[r²SCAN] tetragonal Mo5Si3 (space group I4/mcm), +3% biaxial strain in the (110) plane: near-Fermi-level density of states (DOS, window half-width ≈ 0.4 eV) = 0.632 states/eV per atom
[WC] GaC (space group P63/mmc) (remark: doubtful): average vF = 7.204 10⁵ m/s
[PBE+D3(BJ)] Sb2STe2 (space group R3m), (0001) biaxial strain, ε = +0.75%: (0001) out-of-plane strain = -0.849 %
[LDA] Ga4SbP4As (space group R3m): near-Fermi-level density of states (DOS, window half-width ≈ 0.2 eV) = 0.298 states/eV per atom
[PET-OMat-S (machine-learned potential)] CoCu (space group P-6m2): ΔEf = 0.15 eV/atom
[PET-MAD-S 1.6 (machine-learned potential)] HfTa2NbC4 (space group R3m): C44 = 202.7 GPa, Poisson's ratio (Hill) = 0.244, isotropic aggregate VP = 6.077 km s⁻¹, S-wave velocity of the polycrystalline material = 3.536 km s⁻¹, Debye temperature from elastic wave velocities = 518.2 K
[GGA-PBEsol] KLiTa2O6 (space group R32), under an applied pressure of 3 GPa: a = 5.444 Å, unit cell dimension c = 13.69 Å, theoretical density = 7.148 g/cm3, average distance from each atom to its closest neighbor = 2.054 Å, minimum distance from O to its nearest neighbors = 1.963 Å, largest O–ligand distance in the first coordination shell = 1.994 Å
[RPBE] RbAgCuBr4 (space group P42/mmc), (100) biaxial strain, ε = -1%: average volume per atom = 36.9 Å^3/atom
[r²SCAN] fcc Ni: average volume per atom = 10.5 Å^3/atom; vs measured: volume = 10.94 Å³/atom (293 K, diffraction)
[r²SCAN+rVV10] Pb4SeSTe2 (space group P4/mmm): average volume per atom = 31.1 Å^3/atom
[r²SCAN] Li2HfMoO4 (space group P-6m2): near-Fermi-level density of states (DOS, window half-width ≈ 0.2 eV) = 0.619 states/eV per atom
[HSE06@PBE] GaAl2B3N6 (space group Amm2), under an applied pressure of 1 GPa: theoretical lowest direct bandgap = 3.553 eV
[GGA-PBE] CdHgBe3Se5 (space group Imm2), ε_[100] = -2.4%, uniaxial: me* = 0.14 m₀
[PET-OMAD-S (machine-learned potential)] Pb4GeSe3Te2 (space group Cm): average volume per atom = 29.1 Å^3/atom
[r²SCAN] Hf4TiC2N3 (space group R3m), +0.75% uniaxial strain along [0001]: strain averaged over the two transverse directions = -0.152 %
[GW (G0W0 from PBE)] Ge2HfZrO6 (space group R3m): theoretical energy gap = 4.81 eV